Computed values

1. O₁₀RuV₂W (Pmn2₁): PBE calculated band gap 0.00 eV
2. L12 AlZr₃: PET-OMAD-S (machine-learned potential) formation energy -0.32 eV/atom
3. BiGa₂Sb (R3m), Te_Bi center, 14.3% Te-doped: PBE lattice constant a 4.478 Å, lattice constant c 22.05 Å, mean distance from the doped site to its 4 nearest neighbours 2.803 Å, change in volume per atom 0.558 %
4. VW2Ge3Si3 (Cm), As substituting for Si (next to 2 Ge, 3 Si, 2 V and 3 W), 1 in 9: r²SCAN+SOC (remark: doubtful: it includes the strain energy of another functional's geometry) substitution energy 0.54 eV
5. BiCsF₆(11-20) surface (R-3), slab thickness = 12.0 Å: PBEsol mean distance to the nearest neighbour 2.144 Å, distance between the film's outermost nuclei 11.24 Å, shortest distance between two atoms 2.003 Å
6. TlGaS2 (P3m1), sheet, 2 layers: PBE+D3(BJ) mean distance to the nearest neighbour 2.483 Å, height between the outermost atoms 12.90 Å, mean spacing of the layers 7.889 Å
7. Al₃AsPSb (P3m1), Si_P center, sublattice concentration 1/4: LDA calculated widest gap near the Fermi level 0.441 eV, calculated gap between filled and empty levels 0.000 eV
8. rocksalt PbTe(001) surface (Fm-3m), slab thickness = 16.4 Å: PBE surface energy 0.17 J/m2
9. AlGa₃In₂N₆ (P3m1), O_N center (site 2 of 6), sublattice concentration 1/18: r2SCAN lattice constant a 3.289 Å, lattice constant c 16.21 Å, mean distance from the doped site to its 4 nearest neighbours 2.056 Å, change in volume per atom 0.707 %
10. Hf₂S₃Te₃, I_S center (next to 2 Hf and 1 Te) in a sheet, sublattice concentration 1/12: PBE (remark: doubtful) work function 4.66 eV
11. GeHf₃O₈ (C2/m): PBE calculated band gap 2.26 eV
12. MnS (Fm-3m): LDA volume 13.6 Å³/atom [experimental value: MnS (F-43m): volume 21.95 Å³/atom (diffraction)]